Computed values

compound & symmetry & theory & result & observed \\
\hline
SrAl2SiS6 & C2/c & r2SCAN+rVV10 & band gap pressure coefficient -41.8 meV/GPa; calculated bandgap volume deformation potential α$_V$ 1.25 eV; calculated volume deformation potential of the minimum direct band gap 1.25 eV; bulk modulus under hydrostatic loading 29.9 GPa & - \\
OsLiF$_6$ & R-3, #148 & DFT (r2SCAN) & band gap pressure coefficient -15.9 meV/GPa; calculated bandgap volume deformation potential α$_V$ 0.26 eV; calculated volume deformation potential of the minimum direct band gap 0.19 eV; d ln M/d ln V 0.01; bulk modulus under hydrostatic loading 16.4 GPa & - \\
beta-lutetium orthoborate & - & DFT (r2SCAN) & band gap pressure coefficient 40.6 meV/GPa; calculated bandgap volume deformation potential α$_V$ -6.26 eV; bulk modulus under hydrostatic loading 154 GPa & - \\
dimagnesium titanate (Mg$_2$TiO$_4$) & Pbam, #55 & DFT (r2SCAN) & band gap pressure coefficient 7.1 meV/GPa; calculated bandgap volume deformation potential α$_V$ -1.12 eV; calculated volume deformation potential of the minimum direct band gap -1.12 eV; bulk modulus under hydrostatic loading 159 GPa & Mg2TiO4 (cubic inverse spinel, Fd-3m): bulk modulus = 148 GPa (powder, 300 K, high-pressure XRD) \\
Sn$_2$ZnO$_5$ & Cmcm, #63 & DFT (r2SCAN) & band gap pressure coefficient 31.6 meV/GPa; calculated bandgap volume deformation potential α$_V$ -5.06 eV; calculated volume deformation potential of the minimum direct band gap -5.35 eV; bulk modulus under hydrostatic loading 160 GPa & - \\
Ba6SeS5 & C2/m & r2SCAN+rVV10 & band gap pressure coefficient -34.2 meV/GPa; calculated bandgap volume deformation potential α$_V$ 1.56 eV; calculated volume deformation potential of the minimum direct band gap 2.13 eV; bulk modulus under hydrostatic loading 45.5 GPa & - \\
InZn$_2$AsO$_6$ & C2/c, #15 & DFT (r2SCAN) & band gap pressure coefficient 36.9 meV/GPa; calculated bandgap volume deformation potential α$_V$ -5.75 eV; calculated volume deformation potential of the minimum direct band gap -6.04 eV; bulk modulus under hydrostatic loading 156 GPa & - \\
AlAgCsF$_6$ & Pnma, #62 & DFT (r2SCAN) & band gap pressure coefficient 34.6 meV/GPa; calculated bandgap volume deformation potential α$_V$ -1.58 eV; calculated volume deformation potential of the minimum direct band gap -1.57 eV; d ln M/d ln V -0.37; bulk modulus under hydrostatic loading 45.5 GPa & - \\
GaCuTeS & Cc, #9 & DFT (r2SCAN) & band gap pressure coefficient 72.5 meV/GPa; calculated bandgap volume deformation potential α$_V$ -4.88 eV; calculated volume deformation potential of the minimum direct band gap -4.88 eV; bulk modulus under hydrostatic loading 67.4 GPa & - \\
CaCs$_2$F$_4$ & I4/mmm, #139 & DFT (r2SCAN) & band gap pressure coefficient 130 meV/GPa; calculated bandgap volume deformation potential α$_V$ -4.90 eV; calculated volume deformation potential of the minimum direct band gap -5.17 eV; bulk modulus under hydrostatic loading 37.8 GPa & - \\
C12H4B2Br2Cl4 & C2/c & r2SCAN+rVV10 & band gap pressure coefficient -80.7 meV/GPa; calculated bandgap volume deformation potential α$_V$ 0.98 eV; calculated volume deformation potential of the minimum direct band gap 0.98 eV; bulk modulus under hydrostatic loading 12.2 GPa & - \\
CsRb2OsO4 & I-4m2 & DFT (r2SCAN) & band gap pressure coefficient -14.5 meV/GPa; calculated bandgap volume deformation potential α$_V$ 0.47 eV; calculated volume deformation potential of the minimum direct band gap 0.47 eV; d ln M/d ln V 0.12; bulk modulus under hydrostatic loading 32.3 GPa & - \\